When Zr₃Pt₂NiSi₃ (P3m1) is calculated with PET-OMat-S (machine-learned potential), the volume is 18 Å³ per atom. When hemusite (Cu₆SnMoS₈) (at 6 gigapascals) is calculated with PET-OMat-S+D3(BJ) (machine-learned potential), the volume is 18 Å³ per atom. When MgIn₂SnAs₄ (C2) is calculated with DFT (r2SCAN), the volume is 28 Å³ per atom. We ran PET-OMat-S (machine-learned potential) on TaPd₈ (I4/mmm) and found that its volume is 15 Å³ per atom. We ran PET-OMat-S+D3(BJ) (machine-learned potential) on fcc argon (at 4.5 gigapascals) and found that its volume is 29 Å³ per atom. When Pb₂ZnGe₂O₇ (P4̄2₁m) is calculated with SevenNet-0 (machine-learned potential), the volume is 16 Å³ per atom. We ran PET-OMat-S (machine-learned potential) on Hf₂Si (dihafnium silicide) (I4/mcm) (uniaxially strained by -3% along [100]) and found that its volume is 18 Å³ per atom. When SiC2N4 (Pn-3m) (+1% biaxial strain in the (001) plane) is calculated with PBEsol+D3(BJ), the volume is 21 Å³ per atom. When ReF₆ (rhenium(VI) fluoride) (R3̄) (at 1 gigapascals) is calculated with r²SCAN+D3(BJ), the volume is 13 Å³ per atom. When Sr2BiSbO4BrCl (Pm) is calculated with PET-OMat-S+D3(BJ) (machine-learned potential), the volume is 22 Å³ per atom. When In2O3 (R-3c) is measured, the volume is 12.61 Å³/atom (diffraction). When In₂O₃ (indium sesquioxide) (Pbca) is calculated with DFT (r2SCAN), the volume is 13 Å³ per atom. We ran hybrid DFT (HSE06) on Nb2NiAl3 (R-3m) and found that its volume is 15 Å³ per atom. We ran DFT (r2SCAN) on scheelite SrWO4 (I41/a) (-1.5% uniaxial strain along [110]) and found that its volume is 15 Å³ per atom. We ran DFT-PBEsol on Cu3InSn3Bi (Pmm2) (at 3 GPa) and found that its volume is 21 Å³ per atom. As measured, Cu3SbSe4 (I-42m) has a volume of 22.59 Å³/atom (diffraction). We ran DFT (r2SCAN) on famatinite-type Cu₃SbSe₄ and found that its volume is 23 Å³ per atom. We ran HSEsol on Ti₂Co₄Al₃ (P3̄m1) and found that its volume is 13 Å³ per atom. When Ba₂Pt₄GeSb₃ (P4̄m2) ((110)-plane biaxial strain: +1.6%) is calculated with DFT (r2SCAN), the volume is 24 Å³ per atom. When Li2MgCl2Br2 (Cmmm) is calculated with vdW-DF2, the volume is 23 Å³ per atom. When SnHgSe₂ (Cm) is calculated with DFT-PBEsol, the volume is 29 Å³ per atom. When Na3LiB4C4 (P-6m2) is calculated with PET-OMAD-S (machine-learned potential), the volume is 9 Å³ per atom. As measured, unstrained FeNbO4 (P2/c) has a volume of 10.82 Å³/atom (diffraction). When wolframite-type iron orthoniobate ((001)-plane biaxial strain: +1%) is calculated with MACE-MPA-0 (machine-learned potential), the volume is 12 Å³ per atom. When unstrained Au3Cu (Pm-3m) is measured, the volume is 17.07 Å³/atom (diffraction). When L12-ordered Au₃Cu ((110)-plane biaxial strain: +1%) is calculated with PET-OMat-S (machine-learned potential), the volume is 17 Å³ per atom. When ordered In₀.₅Ga₀.₅S₀.₅Se₀.₅ (R3m) is calculated with CHGNet 0.3.0+D3(BJ) (machine-learned potential), the volume is 25 Å³ per atom. We ran DFT (r2SCAN) on AlNb2Mo (Fm-3m) and found that its volume is 17 Å³ per atom.